* NaTlFe2S4 (C2, #5): PBE0 computed smallest direct gap 2.916 eV, maximum site-projected spin moment 3.391 μB
* GaAl5As6 (C222): LAK computed smallest direct gap 2.147 eV
* Cs3KAu2AsP (Pm, #6): HSE06 computed smallest direct gap 1.467 eV
* wolframite-type GaTaO4 (P2/c), -2.4% biaxial strain in the (001) plane: evGW@r2SCAN computed smallest direct gap 6.178 eV
* Li2CaBr4 (C2/m): DD-RSH-CAM+SOC computed smallest direct gap 7.583 eV
* Sr3P2 (tristrontium diphosphide) (P-3m1, #164): HSE06 computed smallest direct gap 1.790 eV
* rhombohedral Al4C3 (R-3m), +1.12% shear strain between [1-100] and [0001]: HSE06 computed smallest direct gap 2.924 eV
* ordered Mg0.5Zn0.5O (P-4m2, #115), (001) biaxial strain, ε = -4.5%: r2SCAN0 computed smallest direct gap 4.468 eV; vs measured: Mg0.5Zn0.5O (alloy, P63mc): band gap 4.5 eV (film)
* Al4SiC4 (P63mc), +1.5% biaxial strain in the (0001) plane, other dimensions held: GLLB-SC computed smallest direct gap 3.014 eV; vs measured: unstrained Al4SiC4 (hexagonal wurtzite-type Al4SiC4, P63mc): smallest direct gap 3.2 eV (phase modulated spectroscopic ellipsometry)
* ordered In0.5Ga0.5S (R3m, #160), ε = +1% along [0001], all other strain components zero: r2SCAN+D3(BJ) computed smallest direct gap 1.589 eV
* CdI2-type hafnium(IV) selenide, [11-20] axis strained uniaxially by -0.8%: PBE0 computed smallest direct gap 2.902 eV; vs measured: unstrained HfSe2 (1T, P-3m1): smallest direct gap 2.02 eV (reflectivity)
* Rb2AuCuTe2 (P-6m2, #187), cell parameters taken from K2AuCuTe2: HSE06 computed smallest direct gap 0.463 eV